Calculated properties

(010)-oriented Zr$_{6}$FeCo$_{5}$ surface (Cmmm), thickness t = 20.0 Å; GGA-PBEsol; magnetic moment: 0.19 μB per atom
Ag$_{2}$Mn$_{2}$TiSe$_{6}$ (P$\bar{3}$1m); GGA-PBEsol; magnetic moment: 0.68 μB per atom
Co$_{2}$Pd$_{3}$Ni (P1); GGA-PBEsol; magnetic moment: 0.89 μB per atom
VCr2Pt8 (Immm), (001) surface, 5.8 Å film; HSE06 hybrid DFT; magnetic moment: 0.81 μB per atom
La2MnNiO6 (P21/c); r2SCAN+rVV10; magnetic moment: 0.50 μB per atom; vs experiment: net moment = 0.495 μB/atom (roughly, at 5 K, from the saturation magnetisation, on a polycrystal)
γ′-Fe$_{3}$NiN; r2SCAN meta-GGA; magnetic moment: 1.77 μB per atom; vs experiment: saturation moment per atom = 1.43 μB (powder)
MnPtSe4 (C2/m), sheet, 1 layer; r2SCAN meta-GGA (remark: not the ground state); magnetic moment: 0.50 μB per atom
ScIrCoSn (F$\bar{4}$3m); HSE06 hybrid DFT; magnetic moment: 0.27 μB per atom
NaErCl$_{4}$ (P2/c); mBEEF; magnetic moment: 0.50 μB per atom
RhNi3 (P63/mmc), (0001) surface, 4.1 Å film; PBEsol+SOC; magnetic moment: 0.81 μB per atom
(11$\bar{2}$0)-oriented Ru$_{7}$Co surface (P$\bar{6}$m2), thickness t = 4.0 Å; GGA-PBEsol; magnetic moment: 0.22 μB per atom
(11$\bar{2}$0)-oriented RuNi surface (P3m1), thickness t = 5.2 Å; HSEsol; magnetic moment: 1.17 μB per atom
(101)-oriented TaCo$_{8}$ surface (I4/mmm), thickness t = 9.6 Å; r2SCAN+rVV10; magnetic moment: 1.40 μB per atom
(110)-oriented L10 CoNi surface (P4/mmm), thickness t = 5.1 Å; rMGGAC (remark: doubtful: the run may have ended in a false, metastable or unconverged electronic or spin state); magnetic moment: 1.36 μB per atom
CrMn$_{2}$Ni$_{5}$ (I4/mmm); PBEsol+SOC (remark: doubtful); magnetic moment: 0.64 μB per atom
(010)-oriented FePt$_{3}$Ga surface (C2/c), thickness t = 21.7 Å; r2SCAN meta-GGA; magnetic moment: 0.79 μB per atom